DFT results

compound; symmetry; method; cell volume per atom [Å³ per atom]; measured
PdCuH2; P-4m2; DFT-r2SCAN; 9; -
Rb2BeSiO4; C2; DFT-r2SCAN; 16; -
Bi3O2S2I; I4mm; r²SCAN+rVV10; 23; -
ZrPtP; Pnma; DFT-PBEsol; 16; -
CsSCN; Pnma; DFT-r2SCAN; 27; volume 26.31 Å³/atom (diffraction)
TiP-type HfAs; P63/mmc; DFT-r2SCAN; 20; -
CaNbO2N; Cc; r²SCAN+rVV10; 12; -
BaHg(SCN)4; I-4; DFT-r2SCAN; 20; -
Ti5Mo9P7; P-6; DFT-PBEsol; 14; -
KTaN2; P4/nmm; DFT-r2SCAN; 17; -
CaB2C2; I4/mcm; DFT-r2SCAN; 11; -
B2 LuCd; -; DFT-r2SCAN; 24; -